DFT results

r2SCAN+rVV10 run on GaAlSb2 (space group Cm), +1.6% uniaxial strain along [001], other dimensions held finished: electron effective mass m* = 0.11 m0
PBE run on SnGeSi₂O₈ (space group P1, #1), +0.5% biaxial strain in the (001) plane finished: longest Sn bond length in the first coordination shell = 1.976 Å, strain component in the direction normal to (001) = -0.136 %
HSE06@PBE run on BaSnZr₂O₆ (space group P4/mmm, #123), at 4 GPa finished: calculated smallest direct gap = 4.302 eV
PBE run on anti-K2NiF4-type Sr₄Sb₂O finished: ΔEf = -1.57 eV atom⁻¹
PBEsol run on BaSrRu₂O₆ (space group Amm2, #38), +1% uniaxial strain along [001] finished: V/N = 12.6 Å3/atom
PBE run on LaCuOSe (space group P4/nmm, #129) finished: calculated smallest direct gap = 1.520 eV [experimental value: band gap 2.8 eV (powder, diffuse reflectance absorption edge)]
PBE run on Cd₆TeS₃Se₂ (space group Cm, #8), +1% biaxial strain in the (001) plane finished: V/N = 29.1 Å3/atom
PBE run on ordered Ta₀.₂₅Nb₀.₇₅N (space group C2, #5) (remark: doubtful: the k-points may have missed a band edge, or a crossing of bands) finished: mh* (harmonic average over directions) = 0.808 m0